DFT results

- K8Na6Cu30Au15 (space group P4/mmm), wavelength: 633, thickness: 10: r2SCAN, for the best-conducting or the mean polarisation energy of the first plasmon for the polarisation of highest conductivity or averaged over polarisations 1.60 eV
- strontium selenite (space group P21/m): r2SCAN+rVV10 enthalpy of formation -2.1 eV per atom [lab value: SrSeO3 (phase not stated): formation enthalpy -2.172 eV/atom (298 K)]
- NaAsP2S6 (space group P1): r2SCAN V/N 24 Å³/atom
- copper(II) chloride (space group Pnnm): r2SCAN bulk modulus B 18 GPa
- TaFeCo4 (space group P4/mmm): r2SCAN elastic shear modulus 98.7 GPa, tensile modulus 254 GPa
- Sm3Bi7 (space group Immm), (0 0 1) face: r2SCAN+rVV10 γ_surf 0.7 J/m^2
- Bi8SiF6 (space group C2/c), (0 1 0) face: r2SCAN VBM depth below vacuum 4.5 eV
- Ag4Pd4Au2Po4Te7 (space group R-3m): r2SCAN+rVV10 V/N 24 Å³/atom
- LaVO2F (space group Pnma): r2SCAN+U magnetic moment 0.0 μ_B/atom
- KCu2ScB2S6 (space group P63/m): HSE06 (remark: without LO-TO splitting) ω_max(Γ) 849 1/cm
- BaAu2 (space group P6/mmm), spin-orbit: if heavy: the bands' velocities (r2SCAN, with PBEsol's spin-orbit correction) plasma frequency (r2SCAN, with any SOC correction) 4.12 eV
- MgAl2Zr6N9 (space group R3m): r2SCAN, from the optical spectrum intraband plasma energy ħω_p 4.70 eV
- ilmenite-type nickel titanate: r2SCAN+U density 5.07 g/cc, energy relative to competing phases -7 meV per atom [lab value: density 5 g/cm³ (hexagonal, 298 K)]
- HfTa23C12 (space group P3m1): r2SCAN enthalpy of formation -0.7 eV per atom
- SiC2 (space group P42/mmc): anisotropic Eliashberg theory in r2SCAN anisotropic Migdal–Eliashberg critical temperature Tc calculated with r²SCAN 0.0 K
- 4H-ZnS (space group P63mc): r2SCAN density 4.13 g/cc, energy relative to competing phases -599 meV per atom, cohesive energy 3.18 eV per atom [lab value: ZnS (wurtzite, P63mc): density 4.11 g/cm³ (300 K); ZnS (β, F-43m): cohesive energy 3.17 eV per atom (298 K)]
- HfTi3Ir4GeSb3 (space group P-4m2): r2SCAN enthalpy of formation -0.9 eV per atom
- Ti4O5N2 (space group P-1): r2SCAN density 4.30 g/cc, energy relative to competing phases 63 meV per atom, cohesive energy 6.61 eV per atom
- Bi2O(SeO4)2 (space group P-1): HSE06 calculated bandgap energy 4.7 eV
- TlNi3ScHf3Te8 (space group Cm): Slack's formula on r2SCAN's elastic constants Slack-model lattice thermal conductivity κL at 300 K 0.6 W m⁻¹ K⁻¹
- LiHfPtTl (space group F-43m): r2SCAN+rVV10 V/N 17 Å³/atom
- ZnBe3Te4 (space group C2), (1 0 2) face: r2SCAN VBM depth below vacuum 5.5 eV
- y-yttrium disilicate, temperature: 300: HSE06 lattice thermal conductivity along the c axis at 300 K (BTE, HSE06) 6.64 W m⁻¹ K⁻¹ [lab value: Y2Si2O7 (C2/m): thermal conductivity 6.3 W/(m K) (polycrystal, 295 K, steady-state thermoreflectance)]
- Gd2CoIrB4 (space group P21/m), temperature: 300: r2SCAN+rVV10 relative weight of four-phonon processes in the scattering of heat-conducting phonons at 300 K (r2SCAN Boltzmann transport) 2.6 %, thermal-conductivity-weighted median phonon mean free path at 300 K from r2SCAN BTE calculations 108.3 nm
- K4ZnGa12P10 (space group I-43m), temperature: 600, bands: hse06, carriers: electrons, doping: 19: AMSET without the carriers' screening of phonons (r2SCAN's bands fitted to HSE06's, with spin-orbit coupling) AMSET-predicted Seebeck coefficient α at 600 K for 10¹⁹ cm⁻³ electron doping -362 μV/K, maximum n-type power factor at 600 K (AMSET) 37.3 μW/(cm K²), peak n-type thermoelectric power factor S²σ at 600 K along the most favorable axis, from AMSET 37.3 μW/(cm K²), n-type power factor anisotropy at 600 K (AMSET, best-axis peak over worst-axis value at the same doping) 1.0, maximum figure of merit zT under electron doping at 600 K using an assumed lattice thermal conductivity 1.02
- Ra2Pt2Ag (space group Immm): PBEsol bulk modulus B 66 GPa
- Ca2V2O7 (space group P21/c): r2SCAN+U calculated bandgap energy 3.9 eV [lab value: Ca2V2O7 (P-1): band gap 2.67 eV (powder, UV-visible absorption edge)]
- AlSi2As (space group R3m): r2SCAN calculated bandgap energy 1.0 eV
- HgBeTe2 (space group I-42d), (1 0 3) face: r2SCAN γ_surf 0.4 J/m^2
- nitrogen trifluoride (space group P63mc), (21-30) face: r2SCAN+rVV10 γ_surf 0.1 J/m^2
- chalcopyrite beryllium silicon nitride, carriers: holes: PBEsol, with HSE06's band energies acoustic-phonon contribution to the hole resistivity, to the nearest 5% 35 %, m*_DOS,h (HSE06 bands) 4.06 m0
- HgCd2 (space group P63/mmc), (10-13) face: r2SCAN+rVV10 γ_surf 0.6 J/m^2